Computed values

## Cl1 Cr2 Cu1 Se3 (P41, no. 76)
r²SCANh results
formation energy per atom: -0.91 eV per atom

## dilithium metasilicate (C2/m, no. 12)
r2SCAN meta-GGA results
average volume per atom: 7.5 Å³ per atom
experiment: Li2SiO3 (Cmc21): volume 9.84 Å³/atom (diffraction)